PBEsol run on ZnSiN2 [P3m1], -1% biaxial strain in the (0001) plane finished: V/N = 10.3 A^3/atom
PET-OMat-S (machine-learned potential) run on NaCl-type LaSe finished: V/N = 28.4 A^3/atom; vs observed: volume = 27.82 Å³/atom (diffraction)
MACE-MPA-0 (machine-learned potential) run on VZr2N3 [I4/mmm] (remark: not the ground state) finished: V/N = 11.4 A^3/atom
PBEsol run on Ba2PCl [R-3m] finished: V/N = 33.9 A^3/atom; vs observed: volume = 35.15 Å³/atom (diffraction)
PBEsol run on L12 ScAl3 [Pm-3m], at 10 GPa finished: V/N = 15.4 A^3/atom
PBEsol run on thortveitite (Sc2Si2O7) [C2/m] finished: V/N = 11.5 A^3/atom; vs observed: volume = 11.47 Å³/atom (diffraction)
MACE-MPA-0 (machine-learned potential) run on cubic ZrC, [110] axis strained uniaxially by -1.5% finished: V/N = 13.1 A^3/atom; vs observed: unstrained ZrC (Fm-3m): volume = 12.98 Å³/atom (298 K, diffraction)
r²SCAN run on tetragonal PbTiO3, (001) in-plane biaxial strain of -2% finished: V/N = 13.2 A^3/atom; vs observed: unstrained PbTiO3 (P4mm): volume = 12.63 Å³/atom (diffraction)
r²SCAN run on fluorite-type CoSi2 [Fm-3m], 10 GPa finished: V/N = 12.0 A^3/atom; vs observed: CoSi2 (Fm-3m) at ambient pressure: volume = 12.87 Å³/atom (diffraction)
revPBE run on CdI2-type PdTe2, 2 GPa finished: V/N = 25.3 A^3/atom; vs observed: PdTe2 (P-3m1) at ambient pressure: volume = 23.90 Å³/atom (113 K, diffraction)
PBEsol run on Al2AsP [P-4m2], 2:2 superlattice finished: V/N = 21.7 A^3/atom
CHGNet 0.3.0 (machine-learned potential) run on rock salt ScAs [Fm-3m] finished: V/N = 21.1 A^3/atom; vs observed: volume = 20.39 Å³/atom (diffraction)